Simulation summary

MACE-MPA-0 (machine-learned potential) run on Fe2SbAsS2 (space group P-1) finished: E_form = -0.38 eV atom⁻¹
GGA-PBEsol run on SrPd5 (space group P6/mmm) finished: E_form = -0.34 eV atom⁻¹
vdW-DF-cx run on ordered Zr0.5Ti0.5Se0.5S2.5 (space group Pm), two-dimensional crystal, 1 layer thick (remark: doubtful: it includes the strain energy of another functional's geometry) finished: E_form = -1.19 eV atom⁻¹
SevenNet-l3i5 (machine-learned potential) run on In2GaAlO6 (space group R3) finished: E_form = -1.95 eV atom⁻¹
GGA-PBE run on D023 HfAl3 (space group I4/mmm) finished: E_form = -0.40 eV atom⁻¹; vs experiment: formation enthalpy = -148 kJ/mol, or -0.3835 eV/atom (powder, 300 K, high-temperature direct drop calorimetry)
DFT-LDA run on Nb2Mo2S3Se2Te3 (space group Pm) (remark: doubtful: it includes the strain energy of another functional's geometry) finished: E_form = -0.77 eV atom⁻¹
PBE+D3(BJ) run on ordered MoS0.5Se1.5 (space group P2/m), two-dimensional crystal, 1 layer thick finished: E_form = -0.66 eV atom⁻¹
PET-OMat-S+D3(BJ) (machine-learned potential) run on ordered Hf0.25Zr0.75Se2 (space group P-3m1) finished: E_form = -1.35 eV atom⁻¹
PBE+rVV10L run on TiSnTe4 (space group Imma) (remark: doubtful: it includes the strain energy of another functional's geometry) finished: E_form = -0.37 eV atom⁻¹
PET-MAD-S 1.6 (machine-learned potential) run on ordered Ga0.5Al0.5 (space group Cmmm) finished: E_form = 0.08 eV atom⁻¹
r2SCAN+D3(BJ) run on ordered Mo0.25W0.75Te2 (space group Pm) finished: E_form = -0.16 eV atom⁻¹
DFT-LDA run on In2GaAs3 (space group P3m1) (remark: doubtful: it includes the strain energy of another functional's geometry) finished: E_form = -0.21 eV atom⁻¹
PBE+D3(BJ) run on CuSnO2 (space group P4mm) finished: E_form = -0.82 eV atom⁻¹
GGA-PBEsol run on ordered In0.8Ga0.2Sb (space group Imm2) finished: E_form = -0.09 eV atom⁻¹
SevenNet-l3i5 (machine-learned potential) run on TiMoN2 (space group P-6m2) finished: E_form = -1.00 eV atom⁻¹
PBE+D3(BJ) run on ε-InSe (space group P-6m2) finished: E_form = -0.47 eV atom⁻¹; vs experiment: InSe (phase not stated): formation enthalpy = -118 kJ/mol (298.15 K)
GGA-PBE run on MgZn4CdO6 (space group C2) finished: E_form = -1.50 eV atom⁻¹
revPBE run on Si3Ge3N8 (space group Pm) (remark: doubtful: it includes the strain energy of another functional's geometry) finished: E_form = -0.32 eV atom⁻¹
PET-OMat-S (machine-learned potential) run on Ta2Ga3 (space group P4/m) finished: E_form = -0.14 eV atom⁻¹
GGA-PBE run on CsPbBr2Cl (space group P4/mmm) finished: E_form = -1.45 eV atom⁻¹
r²SCAN run on NbSnS2Se2 (space group Pmm2) (remark: doubtful: it includes the strain energy of another functional's geometry) finished: E_form = -0.51 eV atom⁻¹
WC run on ordered In0.2Ga0.4Al0.4P (space group Cm) (remark: doubtful: it includes the strain energy of another functional's geometry) finished: E_form = -0.43 eV atom⁻¹
DFT-LDA run on Cd2SeTe (space group P3m1) finished: E_form = -0.43 eV atom⁻¹
GGA-PBE run on Al2InGa3As6 (space group P31m) (remark: doubtful: it includes the strain energy of another functional's geometry) finished: E_form = -0.35 eV atom⁻¹
LAK run on Ti2GeO6 (space group C2) (remark: doubtful: it includes the strain energy of another functional's geometry) finished: E_form = -2.79 eV atom⁻¹
SevenNet-l3i5 (machine-learned potential) run on CaIrS3 (space group Cmcm) finished: E_form = -0.88 eV atom⁻¹
r²SCAN run on alpha-Co2Si (remark: doubtful: it includes the strain energy of another functional's geometry) finished: E_form = -0.33 eV atom⁻¹; vs experiment: formation enthalpy = -27.6 kcal/mol (298 K, listed as formation energy)
r²SCAN run on Sn3PbSe4 (space group Pm-3m) finished: E_form = -0.47 eV atom⁻¹
PET-OMat-S (machine-learned potential) run on CuS2 (space group Pa-3) finished: E_form = -0.10 eV atom⁻¹
GGA-PBE run on Fe2PdPt5 (space group Fmmm) finished: E_form = -0.16 eV atom⁻¹
revPBE run on PdNiAl3 (space group P3m1) (remark: doubtful: it includes the strain energy of another functional's geometry) finished: E_form = -0.62 eV atom⁻¹
r2SCAN+D3(BJ) run on KYS2 (space group R-3m) finished: E_form = -2.29 eV atom⁻¹